Simulation summary

Task: estimate the PBE result for orthorhombic Ca3SiO in Imma, No. 74.
Answer: theoretical E_LUMO − E_HOMO 0.040 eV

Q: What does r²SCAN give for trigonal Ge3SSeTe in P3m1, No. 156?
A: The E_form is -0.1 eV atom⁻¹.

Task: estimate the PBEsol result for Bi(Hg) in tetragonal HgBa2CuO4 in P4/mmm, No. 123 (1/4 substitution).
Answer: near-Fermi-level density of states (DOS, window half-width ≈ 0.4 eV) 0.173 states/eV per atom

Q: What does PBE give for monoclinic ordered MgGe0.5Si0.5N2 in Pc, No. 7?
A: The theoretical band-gap energy is 3.2 eV.

Q: What does PET-OMAD-S (machine-learned potential) give for the beta-NaFeO2-type magnesium silicon nitride(1 0 0) surface (5.3 Å slab)?
A: The E_surf is 1.8 J/m².

Q: What does SevenNet-0 (machine-learned potential) give for F substituting for O in anatase TiO2 in I41/amd (under +2.4% of biaxial strain in the (001) plane, 1 in 20)?
A: The substitution energy is -0.6 eV.

Task: estimate the PBE result for WTa in Cmmm.
Answer: average volume per atom 17 Å^3/atom

Task: estimate the r²SCAN result for t-hafnia.
Answer: theoretical direct band gap 5.336 eV
Measurements on HfO2 (monoclinic, P21/c) find a smallest direct gap of 5.61 eV (powder, 300 K, diffuse reflectance).